With GGA-PBE, we obtain for the (101) surface plane of B2 nickel monoaluminide (12.2 Å thick layer) a calculated band gap of 0.00 eV. When bulk NiAl (CsCl structure, Pm-3m) is measured, the band gap is 0 eV (metallic, no gap).
Calculations on a two-dimensional structure of hexagonal BN (boron nitride) [P-6m2, #187] (3-layer) with rVV10 yield a calculated band gap of 4.39 eV. Experiment gives BN (P-6m2) an optical gap of 5.83 eV (film, 1 layer, UV-vis absorption).
With GGA-PBEsol, we obtain for the (100) surface plane of monoclinic gallium oxide (6.1 Å thick layer) a calculated band gap of 1.99 eV. In the lab, bulk Ga2O3 (β, C2/m) shows an optical gap of 4.7 eV (single crystal, (100) face, UV transmission).
Calculations on tetragonal Al5Ga3N8 (aluminum gallium nitride) [P-4, #81] with HSE06@PBE yield a calculated band gap of 4.32 eV.
Calculations on the (10-10) surface plane of 4H-germanium [P63/mmc, #194] (H-capped slab of thickness 13.9 Å) with HSE yield a calculated band gap of 1.24 eV.
Calculations on a (100) slab of Y2AlSnGe2 (yttrium aluminum tin germanide) (film thickness ~10 Å, plane indexed on the ordered lattice) with r²SCAN yield a calculated band gap of 0.00 eV.
Calculations on MgO (magnesium oxide) with PBEsol+D3(BJ) yield a calculated band gap of 4.43 eV. Measurements on it find a band gap of 7.8 eV (direct).
Calculations on a (110) slab of ScRu intermetallic (≈9-Å-thick layer) with PBE+SOC yield a calculated band gap of 0.00 eV.
With HSEsol, we obtain for the (001) surface plane of rutile titanium dioxide (5.9 Å thick layer) a calculated band gap of 4.21 eV. When bulk TiO2 (rutile, P42/mnm) is measured, the band gap is 3.0 eV.
With PBE+D3(BJ), we obtain for a two-dimensional structure of trigonal SnPt3S8 (tin platinum sulfide) [P-3m1, #164] (2-layer) a calculated band gap of 0.88 eV.
Calculations on the (11-20) surface plane of rhombohedral Al2CTe [R3m, #160] (7.2 Å thick layer) with GGA-PBEsol yield a calculated band gap of 0.78 eV.
With PW91, we obtain for the (001) surface plane of FeB-type hafnium monosilicide (13.0 Å thick layer) a calculated band gap of 0.00 eV.
Calculations on a two-dimensional structure of Sn3GeC4 with HSE yield a calculated band gap of 2.22 eV.
Calculations on L12 Au3Pt with GGA-PBEsol yield a calculated band gap of 0.00 eV.
Calculations on a two-dimensional structure of hexagonal SiC (silicon carbide) [P-6m2, #187] (2-layer) with LAK yield a calculated band gap of 2.42 eV. In experiments on bulk SiC (phase not stated), the band gap is 3.26 eV.
With HSE06@PBE, we obtain for a two-dimensional structure of orthorhombic PbBr2 (lead bromide) [Pnma, #62] (1L nanosheet) a calculated band gap of 3.65 eV.